{"compound": "cubic lithium bismuthide", "space_group": "Fm-3m", "system": "-2.25% uniaxial strain along [111]", "method": "LDA (VWN)", "calculated lowest direct band-gap energy E_dir [eV]": 1.120}
{"compound": "α-tungsten semicarbide", "space_group": "P-3m1", "system": "+1.6% biaxial strain in the (0001) plane", "method": "PBEsol", "remark": "without LO-TO splitting", "top zone-centre optical mode [cm^-1]": 639}
{"compound": "tetragonal HZO", "space_group": "P-4m2", "system": "+1.5% shear strain between [001] and [110]", "method": "GW (G0W0 from PBE)", "calculated energy band gap [eV]": 5.92}
{"compound": "trigonal Sn2LaGe2", "space_group": "P-3m1", "method": "PBEsol", "ρλ figure of merit for c-axis transport [10⁻¹⁶ Ω m²]": 17.50}
{"compound": "tetragonal ZnCd2Te3", "space_group": "I-4m2", "system": "at 4 GPa", "method": "HSE06@PBE", "calculated lowest direct band-gap energy E_dir [eV]": 1.917}
{"compound": "CsCl-type iron rhodium", "system": "-4.5% biaxial strain in the (001) plane", "lab value": "unstrained FeRh (CsCl structure, Pm-3m): ordered moment 3 μB (for Fe, neutron scattering)", "method": "r2SCAN", "density of states within about 0.2 eV of the Fermi energy [states/eV per atom]": 0.725, "⟨v_F⟩ [10⁵ m/s]": 3.807, "near-E_F spin polarization [%]": -73.28, "largest atomic spin magnetic moment [μ_B]": 3.346, "strain energy E_s [meV/atom]": 41.69, "avg. in-plane stress (+ = tension) [GPa]": -9.181}
{"compound": "rhombohedral InGdN2", "space_group": "R-3m", "system": "+3% biaxial strain in the (0001) plane", "method": "PBE", "volume [Å^3/atom]": 14.8}
{"compound": "orthorhombic Mo3WS8", "space_group": "Pmm2", "method": "PBE+D3(BJ)", "first-shell S bond distance (max.) [Å]": 2.406}
{"compound": "orthorhombic NiCoMn2", "space_group": "Pmmm", "method": "PET-OMat-S (machine-learned potential)", "remark": "not the ground state; without LO-TO splitting", "top zone-centre optical mode [cm^-1]": 290}
{"compound": "CdZnSe2", "space_group": "R3m", "method": "PET-OMat-S (machine-learned potential)", "remark": "without LO-TO splitting", "top zone-centre optical mode [cm^-1]": 198}
{"compound": "Ta3Nb3V2N8", "space_group": "P3m1", "system": "-2% uniaxial strain along [11-20]", "method": "PBEsol", "volume [Å^3/atom]": 10.0}
{"compound": "hexagonal Pt2SSe", "space_group": "P-6m2", "method": "PBEsol", "E_form [eV atom⁻¹]": -0.02}
{"compound": "In2ClBr", "system": "2D slab", "method": "r2SCAN", "unit-cell edge length a [Å]": 4.460, "mean nearest-neighbour distance [Å]": 2.870, "vertical distance between the top and bottom atoms [Å]": 3.532, "d_min(Cl–first shell) [Å]": 2.835, "first-shell Cl bond distance (max.) [Å]": 3.230}
{"compound": "trigonal SnHfS2Se2", "space_group": "P3m1", "system": "-1.2% biaxial strain in the (0001) plane", "method": "LDA", "strain energy E_s [meV/atom]": 3.374, "avg. in-plane stress (+ = tension) [GPa]": -1.965}
{"compound": "orthorhombic SnSiO4", "space_group": "Cmmm", "system": "+1.2% biaxial strain in the (010) plane", "method": "PBEsol", "calculated energy band gap [eV]": 1.85}
{"compound": "orthorhombic SnF2Br2", "space_group": "Cmmm", "method": "HSE06", "calculated lowest direct band-gap energy E_dir [eV]": 2.700}